FeAlSi4O11 (P1, #1) / r2SCAN+U / shear modulus: 28 GPa / Young's modulus: 71 GPa
Co2AuGe4 (R-3m) / r²SCAN / magnetic moment: 0.00 μB per atom
Cu2ReCl6 (P2_1/c, #14) / r2SCAN+rVV10 / volume: 22.2 Å³ per atom
CoPt3 (R-3m) / r²SCAN / volume: 14.4 Å³ per atom; vs experimental value: CoPt3 (Pm-3m): volume 14.06 Å³/atom (diffraction)